Simulation summary

| formula | symmetry | case | method | result | experiment |
|---|---|---|---|---|---|
| MnOF | Pna21 | - | r2SCAN+U | ρ 4.70 g/cm3; energy relative to competing phases 63 meV per atom; total density of states (TDOS) at EF 0.01 per eV per atom | - |
| Cs2HgO2 | I4/mmm | - | HSE06 | theoretical minimum vertical gap between the valence and conduction bands 3.69 eV; ρ 5.71 g/cm3; energy relative to competing phases -224 meV per atom | - |
| cubic Ca2Si | - | - | AFQMC on cohesion (against r2SCAN) | AFQMC correction to the cohesive energy -0.21 eV atom⁻¹ | - |
| NaZnSb | P4/nmm | - | r²SCAN | magnetization M 0.00 μ_B/atom | - |
| Li5C3S2 | P-3m1 | - | PBE | formation energy per atom -0.71 eV atom⁻¹ | - |
| Li4FeNiSi6 | P-3m1 | NM calculation | r²SCAN | formation energy per atom -0.26 eV atom⁻¹ | - |
| NaLiIn2Po4 | I-4 | - | HSE06 | theoretical minimum vertical gap between the valence and conduction bands 1.22 eV | - |
| BiInSe3 | Pnma | - | r2SCAN+rVV10 | theoretical electronic band gap 1.38 eV | BiInSe3 (alloy, R-3m): band gap 0.85 eV (film, optical) |
| Cs3K(O2)2 | Pm | - | HSE06 | theoretical minimum vertical gap between the valence and conduction bands 3.13 eV | - |
| Li2CaGeO4 | I-42m | - | AFQMC on cohesion (with the RPA's size correction) | auxiliary-field QMC cohesive energy E_coh 5.01 eV atom⁻¹; fraction of the cohesive energy due to electron correlation 35 % | - |
| CsCdBr3 | Cmcm | - | HSEsol | magnetization M 0.00 μ_B/atom | - |
| HfFe4Si2 | Pnnm | - | r²SCAN | maximum atomic magnetic moment μ_max 2.34 μ_B; μ_0M_s 0.00 T; modulus of the electron spin polarization P(EF) 0.0 %; energy gain of the FM state over the most stable alternative spin configuration -2 meV per magnetic atom | - |
| Cd2ReO4 | Imm2 | - | r²SCAN | volume 13.2 Å³ per atom | - |
| NaPrPtSn | F-43m | - | r²SCAN | ρ 9.20 g/cm3; energy relative to competing phases 83 meV per atom | - |
| ZrCuSiAs | P4/nmm | - | PBEsol | volume 15.7 Å³ per atom | - |
| CdCo3S4 | P-43m | - | r²SCAN | energy gain of the lowest magnetic state found (collinear or noncollinear) over the trial's own order 6.6 meV per magnetic atom; energy gain of noncollinear order at fixed geometry 5.2 meV per magnetic atom; angle between the nearest non-collinear spins 135 degrees; E(lowest collinear) − E(noncollinear) 4.9 meV per magnetic atom; energy lowering from the most stable planar or collinear to a non-coplanar spin structure 0.0 meV per magnetic atom; energy gain of the most stable spin configuration, collinear or otherwise, over ferromagnetic alignment 140 meV per magnetic atom | - |